crystal, space group, system, functional, remark, result, measured
Cs2CdSnI6, Fm-3m, -, GGA-PBEsol, -, "average electronic part of the relative permittivity 6.717; n_avg (long-wavelength limit, mean over directions) 2.592; signed birefringence (n_ε − n_ω) 0.000", -
Bi2Mn2Sr, "P-3m1, trigonal", -, r²SCAN, not the ground state, ΔH_f -0.40 eV/atom, -
ScRbO2, "P4/nmm, tetragonal", -, GGA-PBEsol, -, "n_avg (long-wavelength limit, mean over directions) 1.834; signed birefringence (n_ε − n_ω) 0.049", -
B3 magnesium telluride, -, -, GW (G₀W₀@r2SCAN), -, computed direct band gap 4.029 eV, band gap 3.5 eV (quoted in the Experimental column of Table 1)
MgGaIrCa, "R3m, rhombohedral", -, r²SCAN, -, ρλ perpendicular to the c-axis 11.44 10⁻¹⁶ Ω m²; c-axis resistivity scaling figure of merit (ρ_0λ) 30.36 10⁻¹⁶ Ω m², -
WIr, P4/mmm, -, GGA-PBEsol, -, density of electronic states g(E) within roughly 0.2 eV on either side of the Fermi level 0.434 states/eV per atom; average Fermi velocity 7.989 10⁵ m/s; ħω_p (directional average) 7.383 eV; Drude plasma frequency for light polarized in the basal plane 7.648 eV; c-axis unscreened plasma energy 6.821 eV; direction-averaged ρλ 7.973 10⁻¹⁶ Ω m², -
CuTiHf, "I4mm, tetragonal", "+3% uniaxial deformation along [100], cell otherwise fixed", GGA-PBEsol, without LO-TO splitting, maximum zone-center phonon frequency (no LO-TO splitting) 236 cm⁻¹, -
GaInLi2Se4, "I-4, tetragonal", -, r²SCAN, -, static ε_r 8.2, -
Zn2Pt2Ba, "I4/mmm, tetragonal", under 3 GPa pressure, HISS, without LO-TO splitting, maximum zone-center phonon frequency (no LO-TO splitting) 177 cm⁻¹, -
TaCu2Al, Cmmm, -, r²SCAN, -, cell volume per atom 13.7 Å³ per atom, -
Co3Ge, "Pm-3m, cubic", -, r²SCAN, -, density of electronic states g(E) within roughly 0.4 eV on either side of the Fermi level 1.083 states/eV per atom; spin polarization around the Fermi energy -58.47 %; maximum atom-resolved spin moment 1.697 Bohr magnetons, -
In3P2As, "P-3m1, trigonal", uniaxial strain ε = +0.5% along [0001], GGA-PBEsol, -, cell volume per atom 21.1 Å³ per atom, -
SnCd2GeAs4, "I-4, tetragonal", -, PET-OMat-S (machine-learned potential), -, ΔH_f -0.10 eV/atom, -
CaSiTeO6, "P312, trigonal", -, r²SCAN, doubtful, hole effective mass (harmonic mean over directions) 3.994 m₀, -
Zn2AcPN4, "I-42m, tetragonal", "(100) plane strained biaxially by +2.25%, remaining dimensions unchanged", TASK, -, computed band-gap energy 2.27 eV, -
NiAs-type niobium monosulfide, -, -1.5% biaxial strain parallel to (10-10), GGA-PBEsol, -, cell volume per atom 14.9 Å³ per atom, unstrained NbS (P63/mmc): volume 15.42 Å³/atom (diffraction)